How well do first-principles methods describe Cs2Hg3Se4 (Ibam)?

Band gap. Experiment gives 2.6 eV and 2.1 eV (optical gap, at an unstated temperature). Calculations give 1.22 eV with GGA-PBE, 2.76 eV with DD-RSH-CAM with spin-orbit coupling, 2.61 eV with G0W0 with spin-orbit coupling, 1.76 eV with r²SCAN+rVV10, 2.27 eV with HSE06 and 2.65 eV with an optimally tuned hybrid with spin-orbit coupling.

Density. Experiment gives 6.83 g/cm³ (orthorhombic, X-ray density). Calculations give 6.81 g/cm³ with r²SCAN+rVV10 and 6.28 g/cm³ with GGA-PBE.